Simulation summary

compound; space group; case; theory; remark; result; lab value
Ga3SeS2; Cm; spin-paired calculation; DFT-r2SCAN; -; volume 23.7 Å³/atom; -
CaAgZnAs2; P3m1; -; DFT-r2SCAN; -; bulk modulus 63 GPa; -
Be2Al5Si2As9; C2; -; DFT-r2SCAN; -; formation energy -0.45 eV/atom; -
ordered Mg0.8Zn0.2O; Immm; -; DFT-HSE06; -; formation energy -2.52 eV/atom; -
Ba9W7O27; R-3m; -; DFT-r2SCAN; -; "largest atomic moment 0.65 μB; magnetisation 0.00 T; size of the spin polarisation at Fermi level 0.00 %; lead of parallel spins over the best other order -119 meV per magnetic atom"; -
Ni9As8; Fm-3m; (210) slab, spin-paired calculation; r²SCAN+rVV10; perhaps lowered by a distortion; surface energy 1.31 J/m2; -
Mn(SO4)2; P-3; -; r²SCAN+U+rVV10; -; exfoliation energy 14.7 meV/Å²; -
Hf5Ta2TlPbB10; P3m1; -; DFT-r2SCAN; -; "mean surface energy of the equilibrium shape 0.73 J/m²; share of the equilibrium shape on its main form of face 81 %; elongation of the equilibrium shape 1"; -
Rb3Nb8O12; I4/mmm; -; DFT-PBEsol; -; formation energy -2.20 eV/atom; -
SrO; P6_3/mmc; -; DFT-HSE06; -; volume 20.2 Å³/atom; SrO (Fm-3m): volume 17.19 Å³/atom (298 K, diffraction)
Ni4GeO6; Pmma; -; r²SCAN+U; -; "largest atomic moment 1.69 μB; magnetisation 0.00 T; lead of parallel spins over the best other order -75 meV per magnetic atom"; -
CaLa4Si3O13; P-3; -; DD-RSH-CAM; -; theoretical band gap by DD-RSH-CAM 7.97 eV; -
Li3TaSe4; P-43m; (110) slab; r²SCAN+rVV10; -; surface energy 0.33 J/m2; -
ZrTaC; F-43m; (100) surface; DFT-r2SCAN; -; work function 3.67 eV; -
Pt5Zn2AlSi7; R3m; -; DFT-r2SCAN; -; formation energy -0.55 eV/atom; -
MgZnSi2N4; P2_1; -; DFT-HSE06; -; volume 10.4 Å³/atom; -